Formula  Space group  System  Theory  Remark  Result  measured
monoclinic Na2ZnHfO4  C2/m, monoclinic  +2.4% shear strain between [010] and [100]  DFT (r2SCAN)  -  energy relative to the unstrained cell 1.010 meV/atom; shear stress 1.170 GPa  -
trigonal TaWSSe3  P3m1, trigonal  -3.6% biaxial strain in the (11-20) plane  r2SCAN+rVV10  -  calculated band gap 0.00 eV  -
orthorhombic Co2PtO4  Imma, orthorhombic  -  PET-OMat-S (machine-learned potential)  not the ground state  shear modulus (Hill average) 45.94 GPa; Young's modulus (Hill average) 123.3 GPa; Poisson's ratio (Hill average) 0.342; longitudinal speed of sound in a polycrystal 4.960 km/s; transverse speed of sound in a polycrystal 2.430 km/s; elastic Debye temperature 360.0 K  -
trigonal Ba4Nb2O9  P-3m1, trigonal  -  SCAN  -  calculated smallest direct gap 3.507 eV  -
tetragonal Ca2FeNbO6  P4/mmm, tetragonal  -  DFT-PBE  doubtful  volume 12.3 Å³ per atom  -
K2PbSnICl5  Pmmm  -  DFT (LDA)  -  mean electron mass 0.21 electron masses  -
hexagonal WMoSe4  P-6m2, hexagonal  -  HSEsol  -  calculated band gap 1.35 eV  Mo0.5W0.5Se2 (monolayer, P63/mmc): optical gap = 1.65 eV (monolayer, 12 K, photoluminescence)
α-Zr  -  -  DFT (r2SCAN)  without LO-TO splitting  top optical phonon 144 cm⁻¹  -
φ-AgIn2  I4/mcm  -  DFT-PBEsol  doubtful: it includes the strain energy of another functional's geometry  energy of formation -0.04 eV per atom  -
monoclinic PtNi4CuAl6  Pm, monoclinic  +0.5% uniaxial strain along [010]  DFT-PBE  -  density of states within about 0.4 eV of the Fermi level 0.328 states/eV per atom  -
C14 TiMn2  -  -  DFT-PBEsol  -  volume 12.2 Å³ per atom  volume = 13.27 Å³/atom (diffraction)
cubic ReNb  Pm-3m, cubic  at 4 GPa  PET-OMat-S (machine-learned potential)  -  bulk modulus 277 GPa  -
tetragonal LiInO2  I41/amd, tetragonal  +3% biaxial strain in the (001) plane, other dimensions held  HSE06@PBE  -  calculated smallest direct gap 3.722 eV  -
hexagonal LaRu3Si2  P6/mmm, hexagonal  -  DFT (r2SCAN)  -  density of states within about 0.2 eV of the Fermi level 0.842 states/eV per atom  -
monoclinic Al8C3Si3  Cm, monoclinic  -  DFT-PBEsol  -  shortest distance from Si to its first shell of neighbours 2.424 Å; longest distance from Si to its first shell of neighbours 2.885 Å  -
monoclinic InAlSb2  Cm, monoclinic  +1.5% biaxial strain in the (010) plane, other dimensions held  HSE06@PBE  -  calculated band gap 0.88 eV  -
cubic W3GaC  Pm-3m, cubic  on the lattice of Mn3GaC  DFT (r2SCAN)  -  density of states within about 0.2 eV of the Fermi level 0.422 states/eV per atom  -
cubic RbAgF3  Pm-3m, cubic  +1% uniaxial strain along [111]  WC  -  density of states within about 0.2 eV of the Fermi level 0.257 states/eV per atom  -
trigonal In2Ga2SSe3  P3m1, trigonal  at 0.5 GPa  r2SCAN+D3(BJ)  -  change in volume -1.703 %  -
monoclinic MoMnB8  P2/m, monoclinic  -  WC  -  net moment 0.06 μB per atom  -
orthorhombic Cu2Al3  Immm, orthorhombic  +0.8% uniaxial strain along [100]  DFT-PBEsol  -  density of states within about 0.2 eV of the Fermi level 0.349 states/eV per atom; energy relative to the unstrained cell 0.283 meV/atom; uniaxial stress, positive in tension 0.644 GPa  -
trigonal Mn3Co6Ga2Si  P-3m1, trigonal  -  DFT-PBE  -  net moment 1.09 μB per atom  -
orthorhombic HfTiNb2Si8  Imm2, orthorhombic  -  DFT-PBE  -  density of states within about 0.4 eV of the Fermi level 0.403 states/eV per atom  -
delafossite AgTaN2  R-3m, rhombohedral  -  DFT-PBEsol  -  calculated smallest direct gap 1.146 eV  -